Computed values

[OFR2] Al₃As₂N [No. 164]: DOS within ~0.2 eV of EF = 0.256 states/eV per atom
[DFT-PBEsol] dolomite CaMgC2O6 [R-3], -0.8% uniaxial strain along [11-20]: softest optical mode frequency at q = 0 (negative if unstable) = 145.2 1/cm, average ε∞ = 2.820, long-wavelength index of refraction (isotropic average) = 1.679 [expt.: unstrained CaMgC2O6 (dolomite, R-3): refractive index = 1.622 (single crystal, at 589 nm, mean of principal indices)]
[PET-OMAD-S (machine-learned potential)] BiSbSeTe₂ [No. 5], at a pressure of 3 GPa: cell volume per atom = 27 Å³ per atom
[DFT-PBEsol] stannite Cu₂MnS₄Sn [No. 121], -0.5% [001] uniaxial strain: average transverse strain = 0.195 %
[WC] MoNi4 [I4/m], +2% biaxial strain in the (110) plane: DOS within ~0.2 eV of EF = 1.078 states/eV per atom
[DFT (LDA)] ScInS2 [P63/mmc], +1% biaxial strain in the (10-10) plane: hole conductivity effective mass (directional harmonic mean) = 0.291 m_0
[r2SCAN+rVV10] HfTi2Pt [Ama2]: enthalpy of formation = -0.6 eV/atom
[MACE-MPA-0 (machine-learned potential)] intermetallic Fe₄PdAl₅ [No. 123]: cell volume per atom = 12 Å³ per atom
[DFT-PBEsol] intermetallic Ti₅Co₄Ag [No. 123], +0.5% [110] uniaxial strain: DOS within ~0.2 eV of EF = 1.184 states/eV per atom, maximum spin magnetic moment on a single atom = 0.599 Bohr magnetons, ΔE vs. the undeformed cell = 0.113 meV/atom, σ (uniaxial, tension positive) = 0.654 GPa
[MACE-MPA-0 (machine-learned potential)] intermetallic Sc₃Cu₄ [No. 139]: cell volume per atom = 17 Å³ per atom
[DFT-PBEsol] O₆Sb₂Sn [No. 15], -1.6% (001) biaxial strain: cell volume per atom = 13 Å³ per atom
[B3LYP] beta-InSe, under +1.12% shear between [112̄0] and [11̄00]: computed min. direct gap = 1.532 eV [expt.: unstrained InSe (P63/mmc): band gap = 1.28 eV]
[DFT (r2SCAN)] ruthenium cadmium phosphide (Ru₆Cd₅P) [No. 71], at a pressure of 10 GPa: cell volume per atom = 15 Å³ per atom
[hybrid DFT (HSE06)] intermetallic TaPd₈ [No. 139]: DOS within ~0.2 eV of EF = 0.380 states/eV per atom
[DFT (LDA)] strontium iridium germanide (Sr₂IrGe) [No. 160]: softest optical mode frequency at q = 0 (negative if unstable) = 84.47 1/cm
[BEEF-vdW] intermetallic LaPd₂Ga [No. 194]: enthalpy of formation = -0.8 eV/atom
[AM05] vanadium manganese silicide (V₅MnSi₂) [No. 115]: computed band gap Eg = 0.0 eV
[DFT-PBEsol] LaCrRh6 [P4/mmm]: DOS within ~0.2 eV of EF = 0.940 states/eV per atom, modulus of rigidity (Hill average) = 88.61 GPa, isotropic Young's modulus in the Voigt–Reuss–Hill (VRH) scheme = 231.5 GPa, stiffness matrix element C11 = 315.9 GPa, stiffness matrix element C12 = 163.2 GPa, stiffness matrix element C13 = 143.8 GPa
[DFT-PBEsol] intermetallic Ta₂Fe₃Co [No. 194]: theoretical density = 13.18 g/cm^3, avg. NN distance rNN = 2.466 Å, lattice parameter a = 4.683 Å, c-axis length = 7.808 Å, mean distance between the tantalum site and the 16 closest atoms = 2.794 Å
[DFT (r2SCAN)] yttrium oxide (YO₂) [No. 136]: theoretical density = 4.271 g/cm^3, avg. NN distance rNN = 2.234 Å, lattice parameter a = 5.141 Å, c-axis length = 3.557 Å, shortest Y nearest-neighbor distance = 2.234 Å
[MS2] ZnHg2S3 [Cc] (remark: doubtful: it includes the strain energy of another functional's geometry): enthalpy of formation = -0.4 eV/atom
[DFT (r2SCAN)] intermetallic Ca₈Hg₆AlCd [No. 65]: theoretical density = 6.483 g/cm^3, avg. NN distance rNN = 3.229 Å, lattice parameter a = 7.546 Å, b = 14.99 Å, c-axis length = 7.535 Å, mean distance between the mercury site and the 8 closest atoms = 3.255 Å
[vdW-DF-C09] ZrMo2O8 [P-3m1], +2% uniaxial strain along [1-100] (remark: doubtful): hole conductivity effective mass (directional harmonic mean) = 3.958 m_0
[DFT-PBEsol] MgO₈S₂Sr [No. 148]: softest optical mode frequency at q = 0 (negative if unstable) = 96.20 1/cm
[hybrid DFT (HSE06)] ordered Mo₀.₂₅W₀.₇₅Rh₂ [No. 2] (remark: doubtful: it includes the strain energy of another functional's geometry): total energy with respect to the Cm-ordered phase = 0.071 meV/atom
[DFT-PBEsol] zinc indium sulfide (Zn₅In₂S₈) [No. 119]: softest optical mode frequency at q = 0 (negative if unstable) = 49.58 1/cm
[DFT-PBEsol] platinum gallium tin oxide (PtGa₂SnO₆) [No. 146] (remark: without LO-TO splitting): ω_max(Γ) = 557 1/cm
[DFT (r2SCAN)] magnesium lanthanum zirconium oxide (MgLa₂ZrO₆) [No. 148], +1.5% (0001) biaxial strain, out-of-plane dimension fixed: computed band gap Eg = 4.6 eV
[r2SCAN+rVV10] SSe₇Sn₃Ti [No. 6], -2.4% (001) biaxial strain, out-of-plane dimension fixed: reflectivity at 589 nm = 30.09 %, refractive index at 589 nm = 3.176, Im(ñ) at 589 nm = 0.856, refractive index at 193 nm = 1.989, Im(ñ) at 193 nm = 2.374
[r2SCAN+rVV10] intermetallic BaCuGa₃ [No. 107], +2.4% (001) biaxial strain: DOS within ~0.2 eV of EF = 0.416 states/eV per atom
[SCAN+rVV10] lead zirconium sulfide (PbZrS₃) [No. 221]: enthalpy of formation = -1.1 eV/atom
[revTPSS] intermetallic TiCo₄Cu [No. 216], in the TiCo₄Pt lattice (remark: doubtful): computed band gap Eg = 0.0 eV